Computed values

ZnMg₃O₄ (space group P4/mmm) by LAK => average volume per atom 9.5 A^3/atom
Ti4RuCu (space group P4/mmm) by PET-OMat-S (machine-learned potential) => average volume per atom 15.4 A^3/atom
NbTa₂B₆ (space group P6/mmm) by DFT-PBEsol => average volume per atom 9.0 A^3/atom
Ga₂Al₃PAs₄ (space group Imm2) by PBEsol+D3 => average volume per atom 22.3 A^3/atom
GeS₂-II by DFT (LDA) => average volume per atom 22.0 A^3/atom [measured: volume 22.88 Å³/atom (diffraction)]
LaC₈ (space group P6/mmm) by r2SCAN+rVV10 => average volume per atom 11.2 A^3/atom
Y₂Lu₃Mg (space group P4/mmm) by DFT-PBEsol => average volume per atom 27.9 A^3/atom
Mg2STe (space group P3m1), -2% uniaxial strain along [0001] by DFT-r2SCAN => average volume per atom 27.6 A^3/atom